Calculated properties

With PW91, we obtain for Sc2AsPO8 in I-4m2 (remark: doubtful: it includes the strain energy of another functional's geometry) an energy relative to the composition-weighted average of ScPO4 and ScAsO4 in their I41/amd forms of 4.424 meV per atom.
Calculations on a Sb(Ga) (q = 0) center in In3GaSbP3 in R3m (32-atom cell, from the pure elements) with DFT (r2SCAN) yield a formation enthalpy of 1.93 eV.
With PET-OMat-S (machine-learned potential), we obtain for a neutral Sb vacancy (site 2 of 3) in a sheet of BiSb3Te6 (20-atom cell, from the pure elements) a formation enthalpy of 2.11 eV.
Calculations on a sheet of AlBN2 with PET-OMat-S (machine-learned potential) (remark: doubtful: the cell and its end members may not have kept one structure) yield a ΔE_mix vs. isostructural 2D BN and 2D AlN of 268.9 meV per atom.
With DFT (PBEsol), we obtain for the (100) face of CdHfAs2O8 in I-4m2 (6.9 Å film) a CBM depth below vacuum of 4.88 eV.
With HSE06@PBE, we obtain for the (100) face of R-niobium pentoxide (12.9 Å film) a VBM depth below vacuum of 7.00 eV. Measurements on Nb2O5 (phase not stated) find an ionisation energy of 7.79 eV.
With r2SCAN+rVV10, we obtain for a two-dimensional (2D) nanosheet of In2BrI in Amm2 (3 layers) (remark: doubtful) a CBM depth below vacuum of 3.30 eV.
With DFT (PBE), we obtain for the (010) face of HZO in P2_1/m (5.4 Å film) an E_surf of 1.59 J/m2.
With PBE+D3(BJ), we obtain for a sheet of Sb2S3 in Pnma (2 layers) an energy of cleavage of 0.59 J/m2.
With DFT-LDA, we obtain for a Sb(Sn) center in SnSiO4 in Cmmm (1 in 4) (remark: doubtful) an energy of substitution of 2.40 eV.
Calculations on CsKGe2I6 in R3m with DFT (PBEsol) yield a theoretical band-gap energy of 0.57 eV.
With DFT (PBE), we obtain for BaSr2Co3O6 in C2 (remark: doubtful: it includes the strain energy of another functional's geometry) an E_form of -1.75 eV atom⁻¹.
With DFT (PBEsol), we obtain for the (0001) face of hexagonal gadolinium oxide in P-3m1 (5.8 Å film) a CBM depth below vacuum of 2.92 eV. In experiments on Gd2O3 (Ia-3), the electron affinity is 2.5 eV.
With DFT (PBEsol), we obtain for a thin (110)-oriented layer of silica (about 11 Å thick, with S for the outermost O) a VBM depth below vacuum of 7.07 eV.
Calculations on pyrite-type palladium diarsenide with PET-OMat-S (machine-learned potential) yield an average volume per atom of 18.7 Å3/atom. Experiment gives it a volume of 17.81 Å³/atom (diffraction).
Calculations on the (100) face of TiW in Cmmm (6.3 Å film) with DFT-LDA yield a theoretical band-gap energy of 0.00 eV.
Calculations on a sheet of PbBr2 with SCAN yield a VBM depth below vacuum of 7.33 eV.
With DFT (PBE), we obtain for an Al(Sn) center in Mg2SnGeO6 in R3 (1 in 4) a total spin magnetic moment of the cell of 1 μB and a largest local magnetic moment (spin contribution) of 0.116 μB.
With DFT (r2SCAN), we obtain for a two-dimensional (2D) nanosheet of 2H-tungsten ditelluride (4 layers) a CBM depth below vacuum of 3.73 eV.
Calculations on the (11-20) face of HfTaC2 in R-3m (9.6 Å film) with SevenNet-0 (machine-learned potential) yield an E_surf of 2.90 J/m2.
Calculations on tetragonal perovskite lead titanate with PBE+U yield an average volume per atom of 12.9 Å3/atom. In the lab, PbTiO3 (P4mm) shows a volume of 12.67 Å³/atom (158 K, diffraction).
With PBE+D3(BJ), we obtain for a thin (001)-oriented layer of strontium sulfide (about 9 Å thick) a VBM depth below vacuum of 4.47 eV.
Calculations on the (001) face of baddeleyite-type hafnium oxide (7.9 Å film) with DFT (PBE) yield a theoretical band-gap energy of 4.30 eV. Measurements on bulk HfO2 (monoclinic, P21/c) find a band gap of 5.8 eV.
Calculations on a Va(Ta) (q = 0) center in TaWSe4 in P-3m1 (36-atom cell, from the pure elements) with rev-vdW-DF2 yield a formation enthalpy of 4.17 eV.